crystal & symmetry & system & functional & remark & result & observed \\
\hline
wilkmanite (Ni3Se4) & - & Br substitutional on Se (Br_Se) (4-fold site), 1/16 substitution & PBEsol & - & energy of substitution 0.30 eV & - \\
Sn2LaKO6 & #123 & - & PBE & - & cell parameter a 4.098 Å; unit-cell edge length c 8.266 Å; mass density 6.118 g/cm3; average distance from each atom to its closest neighbor 2.211 Å; mean separation ⟨d⟩ between potassium and its 12 closest neighbors 3.044 Å & - \\
Sb2SeTe2 & #160 & ultrathin sheet, 1 layer thick & r2SCAN+D4 & doubtful: it includes the strain energy of another functional's geometry & E_form -0.11 eV per atom & - \\
HgCd2SeTe2(11-20) surface & #156 & film 6.7 angstroms in thickness & PET-MAD-S 1.6 (machine-learned potential) & - & surface energy 0.28 J m-2 & - \\
Mn2ZnTe3 & P-3m1 & neutral Zn vacancy, 24-atom cell, from the pure elements & SevenNet-l3i5 (machine-learned potential) & - & ΔEf -0.20 eV & - \\
zinc blende InSb & - & - & PBE & - & cell volume per atom 36.8 Å³ per atom & volume 34.12 Å³/atom (diffraction) \\
Cd7ZnTe8 & #156 & - & bond-order (force field) & - & vt (polycrystal) 1.695 km/s; ΘD (elastic) 175.6 K & - \\
Al2CuCo(010) surface & #65 & film 5.6 angstroms in thickness & EAM (force field) & - & surface energy 1.27 J m-2 & - \\
β-BiI & - & Br substitutional on I (Br_I) (site 1 of 2), 1/12 substitution & PBE+D3(BJ) & doubtful & energy of substitution -0.20 eV & - \\
alpha′-Ag3In & Pm-3m & (111) surface, 14.7 Å film & PW91 & doubtful & N(E) within ~0.2 eV of EF 0.448 states/eV per atom & - \\
NiYSb & #216 & - & B3LYP & - & calculated largest energy gap near the Fermi level 0.979 eV; calculated energy of the lowest unoccupied state relative to the highest occupied state 0.979 eV & - \\
In3PAs2(11-20) surface & #156 & film 8.5 angstroms in thickness & HSE06 & - & E_vac − E_VBM 5.42 eV & - \\